- VO₂, (100)-oriented film, slab thickness of about 9 Å: AM05 mean density of states in a window of roughly ±0.2 eV centred on EF 0.429 states/eV per atom, near-EF spin polarization 89.96 %, maximum local spin moment 1.333 μ_B
- tetragonal Li₄BaP₂ (space group No. 141): GGA-PBEsol elastic stiffness c13 13.11 GPa, elastic stiffness c33 71.17 GPa, elastic stiffness c44 4.83 GPa
- tetragonal Nb₃B₂ (space group No. 127): MACE-MPA-0 (machine-learned potential) E_form -0.65 eV per atom
- tetragonal CaFe₂PAs (space group No. 107): PET-OMat-S (machine-learned potential) softest optical mode frequency at q = 0 (negative if unstable) 173.0 1/cm
- trigonal Hf₂Se₃Te (space group No. 164), N(Se) (site 1 of 3), N doping level: 16.7%: PBE+D3(BJ) lattice constant a 3.618 Å, unit-cell parameter c 24.12 Å, average bond length at the dopant site (3 nearest neighbors) 2.156 Å, volume change per atom -9.744 %
- orthorhombic Zr₂Ti₂VN₅ (010) surface (space group No. 71), thickness t = 4.4 Å: GGA-PBE (remark: not the ground state) surface energy γ 1.23 J/m^2
- monoclinic ScAl₄GaN₆ (space group No. 8): PET-OMAD-S (machine-learned potential) E_form -1.25 eV per atom
- orthorhombic Ti₂Pd₃ (001) surface (space group No. 63), thickness t = 9.1 Å: GGA-PBE WF 4.02 eV
- tetragonal BiOI (space group P4/nmm), sheet, 3 layers: PBE+D3(BJ) mean nearest-neighbour (NN) spacing 2.692 Å, geometric thickness (center to center of the outermost atoms) 24.45 Å, average spacing between adjacent layers 9.136 Å
- rhombohedral SnGe₅N₈ (space group No. 166), S(N) (next to 4 Ge), 1 of 16 replaced: GGA-PBE lattice constant a 6.039 Å, unit-cell parameter c 15.19 Å, average bond length at the dopant site (4 nearest neighbors) 2.347 Å, volume change per atom 5.415 %
- V2CoNiSiGe (space group I212121): r²SCAN (remark: doubtful: it includes the strain energy of another functional's geometry) E_form -0.38 eV per atom
- monoclinic Sn₃PtSe₈ (space group No. 12), atomically thin sheet, 2 monolayers: vdW-DF-cx electron affinity 5.07 eV
- hexagonal LiCl (11-20) surface (space group No. 186), thickness t = 5.9 Å: HSE06+D3(BJ) computed bandgap energy 7.05 eV [expt.: bulk LiCl (Fm-3m): optical gap = 8.6 eV (lowest absorption peak)]
- orthorhombic Si₂SnGeO₈ (space group No. 35), neutral V(O) (next to 1 Ge, 1 Si and 1 Sn), 24-site supercell: GGA-PBEsol computed largest energy gap near the Fermi level 1.915 eV, computed highest occupied to lowest unoccupied eigenvalue gap 1.915 eV
- orthorhombic WMoTe₄ (space group No. 51), atomically thin sheet, 2 monolayers: rev-vdW-DF2 (remark: doubtful) hole effective mass (harmonic mean over directions) 0.551 m₀
- monoclinic InGaS₃ (010) surface (space group No. 9), thickness t = 6.7 Å: rSCAN (remark: doubtful: it includes the strain energy of another functional's geometry) surface energy γ 0.46 J/m^2
- rhombohedral AlBN₂ (11-20) surface (space group No. 160), thickness t = 5.7 Å: GGA-PBEsol ionisation energy 5.34 eV
- wurtzite MgTe (space group P63mc), (10-10) surface, 16.0 Å film: LDA ionisation energy 6.02 eV
- α-PbO2-type GeO₂ (100) surface, thickness t = 8.7 Å: MACE-MPA-0+D3(BJ) (machine-learned potential) surface energy γ 1.88 J/m^2
- orthorhombic Ca₂MgPdZn (space group No. 44): GGA-PBEsol mean density of states in a window of roughly ±0.2 eV centred on EF 0.587 states/eV per atom
- GeSc2Se2Te2 (space group Imm2), In substituting for Ge, 1 in 5: GGA-PBEsol lattice constant a 5.627 Å, cell parameter along the b axis 5.696 Å, unit-cell parameter c 11.20 Å, average bond length at the dopant site (6 nearest neighbors) 2.906 Å, volume change per atom 1.096 %
- monoclinic TiSn₄S₁₀ (space group No. 12): PET-MAD-S 1.6+D3(BJ) (machine-learned potential) (remark: without LO-TO splitting) highest Γ-point phonon frequency 362 1/cm
- orthorhombic TiPtSi (010) surface (space group No. 62), thickness t = 7.6 Å: GGA-PBE (remark: doubtful: it includes the strain energy of another functional's geometry) surface energy γ 2.24 J/m^2
- rhombohedral MgS₂ (space group No. 166): r²SCAN V/N 20.5 Å3/atom
- rhombohedral Mg₃Zn₂O₅ (space group No. 166), neutral V(Mg) (site 2 of 2), 40-site supercell: GGA-PBE mean outward relaxation of the nearest neighbours around the defect 0.137 Å, max. displacement of host atoms 0.167 Å
- orthorhombic Sn₃Ge₃Se₃Te₂S (space group No. 38): r²SCAN computed bandgap energy 0.00 eV
- monoclinic HfZrTi₂O₈ (space group No. 8): MACE-MPA-0+D3(BJ) (machine-learned potential) mixing energy relative to ZrTiO₄ and HfTiO₄ in the C2/m structure -0.178 meV atom⁻¹
- orthorhombic HfTiSi₄ (space group No. 38): GGA-PBE mean density of states in a window of roughly ±0.4 eV centred on EF 0.287 states/eV per atom
- orthorhombic Co₄HfZrSi₄ (space group No. 65): MS2 (remark: doubtful: it includes the strain energy of another functional's geometry) E_form -0.70 eV per atom
- trigonal MgCdZnO₃ (11-20) surface (space group No. 156), thickness t = 4.7 Å: LDA (remark: doubtful: it includes the strain energy of another functional's geometry) surface energy γ 1.59 J/m^2
- Ca2NI (space group R-3m), (11-20) surface, 7.5 Å film: HSE06@PBE electron affinity 1.85 eV
- orthorhombic PtGe₂ (space group No. 58), As(Ge), 1 of 16 replaced: LAK (remark: doubtful: it includes the strain energy of another functional's geometry) ΔE_sub -0.24 eV